Within GGA-PBE, AlB2-type tantalum diboride (+0.75% biaxial strain in the (0001) plane) is found to have an average DOS within approximately ±0.4 eV of the Fermi level of 0.329 states/eV per atom.

Within GGA-PBE, lithium bismuthate [R-3, No. 148] (remark: doubtful) is found to have a harmonic average of the effective mass of holes over crystal directions of 3.534 m_0.

Within GGA-PBEsol, N substituting for S (next to 1 Hf and 2 Sn) in hafnium titanium tin sulfide HfTiSn2S8 [C2/m, No. 12] (doped with 12.5% nitrogen) is found to have an a of 12.56 Å, a lattice parameter b of 7.035 Å, a length of lattice vector c of 6.840 Å, a ⟨dNN⟩ (dopant site, 3-fold coordination) of 2.075 Å and an atomic volume change ΔΩ/Ω0 of -6.021 %.

the hafnium iron selenide HfFeSe [F-43m, No. 216] was studied in GGA-PBEsol, where its theoretical electronic band gap equals 0.00 eV.

Ti2WMoSe4Te3S [Pm] was studied in PBE+D3(BJ), where its ΔEf equals -0.64 eV atom⁻¹.

The (111) surface of NiSi2 [Fm-3m] (15.6 Å film) was studied in GGA-PBE, where its DOS at the Fermi level equals 0.339 states/eV per atom.

The (001) surface plane of zirconium platinum silicide ZrPtSi [Pnma, No. 62] (film 15.1 angstroms in thickness) was studied in PW91 (remark: doubtful: it includes the strain energy of another functional's geometry), where its γ_surf equals 2.23 J/m^2.

A neutral S-on-Te antisite (site 1 of 2) in Pb4SSeTe2 [Pmm2] (32-atom cell, from the pure elements) was studied in PET-OMat-S (machine-learned potential), where its defect formation energy equals -0.20 eV.

Within r2SCAN+D3(BJ), an isolated sheet of beta-gallium monosulfide [P63/mmc, No. 194] (2-layer stack) is found to have an ionization potential (IP) of 6.22 eV. In the lab, GaS (P63/mmc) shows an ionisation energy of 6.5 eV (ultraviolet photoemission in ultrahigh vacuum).

Within GGA-PBE, TaNbMoWAs8 [Cm] is found to have an average DOS within approximately ±0.4 eV of the Fermi level of 0.334 states/eV per atom.

A neutral V vacancy (5-fold site) in V2O5 [Pnma] (28-atom cell) was studied in PBE+U, where its total magnetic moment per cell equals 1 Bohr magnetons and its maximum spin magnetic moment on a single atom equals 0.671 Bohr magnetons.

Within LDA, a (11-20)-oriented ordered Ga0.8Al0.2P surface [R3m, No. 160] (film 7.6 angstroms in thickness) is found to have a γ_surf of 1.00 J/m^2.

Within GGA-PBE, a (101)-oriented film of quicksilver (around 12 angstroms thick, outermost mercury swapped out for cadmium) (remark: doubtful) is found to have an average DOS within approximately ±0.2 eV of the Fermi level of 0.267 states/eV per atom.

ordered Ge0.5Si2.5N4 [I-4, No. 82] was studied in HSE06@PBE, where its theoretical largest energy gap near the Fermi level equals 5.063 eV and its theoretical occupied-unoccupied gap equals 5.063 eV.

Within r2SCAN+D4, HgMg3Zn2S4Se2 [Cm, No. 8] is found to have a harmonic average of the effective mass of holes over crystal directions of 0.543 m_0.

Within GGA-PBE, PbSiC2 [P3m1, No. 156] is found to have a volume per atom of 14.3 Å³ per atom.

Within GGA-PBE, a (010)-oriented ordered TiSi0.5Ge0.5 surface [C2/m, No. 12] (film 3.7 angstroms in thickness) is found to have an average nearest-neighbor distance ⟨dNN⟩ of 2.626 Å, a vertical distance between the film's topmost and bottommost nuclei of 2.378 Å and a shortest nearest-neighbor distance of 2.543 Å.

A neutral Si-on-Ge antisite (4-fold site) in ordered Ge1.5Si1.5N4 [Imm2, No. 44] (28-atom supercell, referenced to the pure elements) was studied in r²SCAN (remark: doubtful: it includes the strain energy of another functional's geometry), where its defect formation energy equals -1.88 eV.

Within PET-OMat-S (machine-learned potential), the (010) surface of C54 TiSi2 [Fddd] (6.1 Å film) is found to have a γ_surf of 1.83 J/m^2.

The (11-20) surface plane of manganese nickel gold antimonide Mn2NiAuSb2 [R3m, No. 160] (film 6.4 angstroms in thickness) was studied in GGA-PBE, where its vacuum work function equals 4.30 eV.

a (010)-oriented ordered Hf0.5Ti0.5O2 surface [P21212, No. 18] (film 10.1 angstroms in thickness) was studied in LDA, where its ionization potential (IP) equals 7.09 eV.

The (010) surface plane of titanium niobium silicide TiNbSi4 [P21/m, No. 11] (film 5.4 angstroms in thickness) was studied in GGA-PBEsol, where its average nearest-neighbor distance ⟨dNN⟩ equals 2.479 Å, its vertical distance between the film's topmost and bottommost nuclei equals 3.813 Å and its shortest nearest-neighbor distance equals 2.370 Å.

A neutral Zn vacancy in Mg3ZnO4 [Cmmm] (32-atom cell) was studied in r2SCAN+D3(BJ), where its total magnetic moment per cell equals 2 Bohr magnetons and its maximum spin magnetic moment on a single atom equals 0.205 Bohr magnetons.

Within GGA-PBEsol, Ta substituting for Nb in ferroelectric lithium metaniobate (1 in every 8 substituted) is found to have an a of 5.134 Å, a length of lattice vector c of 13.81 Å, a ⟨dNN⟩ (dopant site, 6-fold coordination) of 1.995 Å and an atomic volume change ΔΩ/Ω0 of 0.013 %.

a (100)-oriented D022 niobium trialuminide surface (film 5.8 angstroms in thickness) was studied in GGA-PBE, where its vacuum work function equals 4.62 eV.

Within GGA-PBEsol, a (001)-oriented FeB-type manganese monoboride surface (film 6.1 angstroms in thickness) is found to have a near-EF spin polarization of 25.32 % and a maximum spin magnetic moment on a single atom of 2.136 Bohr magnetons.

orthorhombic manganese monophosphide [Pnma, No. 62] was studied in LDA, where its magnetization M equals 0.65 Bohr magnetons per atom. Measurements on it find a saturation moment per atom of 0.65 μB (MnP type, saturation magnetisation).

Within GGA-PBE, In3Al3AsP2Bi3 [Cm, No. 8] is found to have a ΔEf of -0.11 eV atom⁻¹.

Within GFN1-xTB (tight binding), B6N3SbP2 [P31m] is found to have a volume per atom of 10.0 Å³ per atom.

Within r²SCAN, a neutral vacancy on the Cd sublattice in fluorite cadmium difluoride [Fm-3m, No. 225] (calculated in a cell of 24 atoms) is found to have a theoretical largest energy gap near the Fermi level of 3.885 eV and a theoretical occupied-unoccupied gap of 0.000 eV. Experimentally, undoped CdF2 (Fm-3m) has a band gap of 8.0 eV (approximate value).

In2Ga4Sb3As3 [P3m1, No. 156] was studied in GGA-PBE, where its a equals 4.320 Å and its length of lattice vector c equals 21.36 Å.

Within GFN1-xTB (tight binding), ordered In0.75Ga0.25N [P-43m, No. 215] is found to have a formation energy referenced to the F-43m phases of InN and GaN of -39.75 meV/atom.